DFT results

Sr2VWO6 (I4/m) / HSE06 hybrid DFT / computed E$_{gap}$ 1.19 eV
Cs2HgAs2 (Pbcn) / HSEsol / computed E$_{gap}$ 1.43 eV
hexagonal Au1 Ba1 P1 (P6$_{3}$/mmc, No. 194) / r2SCAN+rVV10 / computed E$_{gap}$ 0.00 eV
monoclinic C3 I1 N1 (P2$_{1}$/m, No. 11) / r2SCAN+rVV10 / computed E$_{gap}$ 3.24 eV
tetragonal strontium yttrium tantalate (I4/m, No. 87) / HSE06 hybrid DFT / computed E$_{gap}$ 5.46 eV [experiment: Sr2YTaO6 (P21/c): optical gap 4.7 eV (at room temperature, from the onset of optical absorption)]
Na2ZnS2 (Ibam) / HSE06 hybrid DFT / computed E$_{gap}$ 3.57 eV
Cs2KAl3F12 (R-3m) / HSE06 hybrid DFT / computed E$_{gap}$ 9.41 eV
rhombohedral Ni2 O6 Rh1 Ti1 (R3, No. 146) / r2SCAN+U / computed E$_{gap}$ 0.00 eV
MgFeAs (Pnma) / r2SCAN meta-GGA / computed E$_{gap}$ 0.00 eV
tetragonal ordered K$_{0.4}$Na$_{0.6}$CdOF (P4mm, No. 99) / HSE06 hybrid DFT / computed E$_{gap}$ 1.38 eV
tetragonal ordered Mg$_{0.5}$Cd$_{0.5}$Se$_{0.25}$S$_{0.75}$ (P-4m2, No. 115) / HSE06 hybrid DFT / computed E$_{gap}$ 2.65 eV
tetragonal Cs2 In1 Li3 S4 (I-42d, No. 122) / HSE06 hybrid DFT / computed E$_{gap}$ 3.78 eV
orthorhombic Ge1 Ir1 Th1 (Amm2, No. 38) / r2SCAN meta-GGA / computed E$_{gap}$ 0.00 eV
tetragonal lithium metaphosphate (I-42d, No. 122) / DD-r2SCANH / computed E$_{gap}$ 10.60 eV
cubic Cl6 Hf1 In2 (Fm-3m, No. 225) / HSE06 hybrid DFT / computed E$_{gap}$ 4.11 eV
orthorhombic Mg2 N3 P1 (Cmc2$_{1}$, No. 36) / evGW0 / computed E$_{gap}$ 5.78 eV [experiment: band gap 5.3 eV (powder, N K-edge X-ray emission and absorption spectroscopy)]
LuSiF7 (P21) / HSE06 hybrid DFT / computed E$_{gap}$ 10.14 eV
orthorhombic Ge1 Li5 N3 (Pmmn, No. 59) / HSE06 hybrid DFT / computed E$_{gap}$ 3.12 eV
CuPS3 (C222) / HSEsol / computed E$_{gap}$ 2.20 eV [experiment: CuPS3 (P42/mnm): band gap 2.2 eV (298 K, UV-vis diffuse reflectance)]
orthorhombic I1 Ir1 Se1 (Pnma, No. 62) / HSE06 hybrid DFT / computed E$_{gap}$ 1.34 eV
K2LiLaBi2 (P-4m2) / HSE06 hybrid DFT / computed E$_{gap}$ 1.42 eV
rhombohedral Bi2 Cl1 Te1 (R-3m, No. 166) / HSE06 hybrid DFT / computed E$_{gap}$ 0.00 eV
hexagonal scandium antimonide (P6$_{3}$/mmc, No. 194), NSP calculation / DFT (PBE) / computed E$_{gap}$ 0.00 eV
Rb2Se2 (P-62m) / r2SCAN+rVV10 / computed E$_{gap}$ 1.18 eV